1. helvine (Be3Mn4Si3O12S): vdW-DF-cx calculated least direct gap 2.60 eV
2. titanite (CaTiSiO5) (#15): DFT (r2SCAN) bulk modulus 136 GPa [measured: bulk modulus 131.4 GPa (titanite structure, A2/a, isothermal, high-pressure phase, fit to data above 3.6 GPa, K' fixed at 4, high-pressure X-ray diffraction)]
3. K3SmAs2S8 (#15): DFT (PBE) formation energy -0.92 eV/atom
4. AuTeI (#14): revTPSS volume 34.9 Å³/atom [measured: volume 32.36 Å³/atom (diffraction)]
5. Heusler Co2TiSn (Fm-3m): hybrid DFT (HSE06) volume 14.1 Å³/atom [measured: volume 13.96 Å³/atom (diffraction)]
6. AlCl3 (C2/m): optB86b-vdW formation energy -1.76 eV/atom [measured: formation enthalpy -704.3 kJ/mol (298.15 K, evaluated thermochemical table)]
7. anglesite (PbSO4): SCAN lattice constant a 8.397 Å, lattice constant b 5.400 Å, lattice constant c 6.945 Å [measured: a = 8.48 Å (synchrotron powder XRD, on the paper's own axes)]
8. Ba5Ta4O15 (P-3m1): HSEsol lattice constant a 5.740 Å, lattice constant c 11.730 Å [measured: a = 5.776, c = 11.82 Å (diffraction)]
9. niter (KNO3): RPBE electronic permittivity 1.93
10. Heusler Pd2ZrAl (Fm-3m): hybrid DFT (HSE06) formation energy -0.94 eV/atom
11. orthorhombic CoP: DFT (PBEsol) volume 11.1 Å³/atom [measured: volume 11.66 Å³/atom (diffraction)]
12. KInS2 (#15): rVV10 formation energy -1.00 eV/atom
13. Bi2MnTe4 (R-3m): PBE+U (remark: without LO-TO splitting) highest zone-center phonon 148 cm-1
14. Rb2In2(Te4O10)(TeO3)2 (P-1): r²SCAN+D4 lattice constant a 5.770 Å, lattice constant b 7.587 Å, lattice constant c 11.161 Å, cell angle α 79.52 degrees, cell angle β 89.36 degrees, cell angle γ 70.40 degrees
15. Re2O7 (#19): r²SCAN0 formation energy -1.50 eV/atom [measured: formation enthalpy -297.5 kcal/mol, or -1.433 eV/atom (298 K)]
16. Ba6Ge25 (#213): r²SCAN+rVV10 volume 24.9 Å³/atom